First-principles data

Formula, Space group, observed, Functional, Second-order elastic constant C33 [GPa], Second-order elastic constant C44 [GPa], Second-order elastic constant C66 [GPa]
cubic potassium tetracyanocadmate, Fd-3m, -, vdW-DF-cx, 19.9, 2.5, 2.5
alpha-chromium(III) oxide, -, "C33 362 GPa (single crystal), C44 159 GPa (eskolaite, 298 K)", B3LYP, 356, 154, 114
Ti2CS, P63/mmc, -, optB88-vdW, 356, 159, 118
gahnite (zinc aluminate), -, "C44 139 GPa (spinel, single crystal, 298 K, Brillouin scattering)", vdW-DF3-opt2, 288, 141, 141
PbHfO3, Pbam, -, r²SCAN0, 271, 83.3, 89.7
MgCu2-type lanthanum dialuminide, -, -, HSE06+D3, 168, 48.4, 48.4
scheelite-type BaWO4, I41/a, -, optB86b-vdW, 84.2, 28.3, 36.6
calcite calcium carbonate, -, "C33 84 GPa (calcite), C44 34.2 GPa (calcite, single crystal, 298 K), C66 43.3 GPa (calcite, single crystal)", B3LYP, 86.9, 34.4, 47.2
cubic thoria, -, "C44 79 GPa (fluorite, single crystal, 298 K)", r2SCAN, 372, 75.9, 75.9
hawleyite (cadmium sulphide), -, -, HSEsol, 79.2, 28.3, 28.3
cubic mercury telluride, F-43m, "C44 20.4 GPa (single crystal, 290 K)", vdW-DF3-opt2, 47.1, 18.1, 18.1
FeSiO3, Pbca, -, r2SCAN, 128, 53.9, 56.6
α-boron suboxide, -, -, MS2, 494, 191, 249
diaspore (aluminium oxyhydroxide), -, -, RPBE, 206, 86.1, 110
α-nickel(II) sulfide, P6_3/mmc, -, r²SCAN+rVV10, 185, 46.3, 58.1
hauerite (MnS2), Pa-3, -, r²SCANh, 123, 37.4, 37.4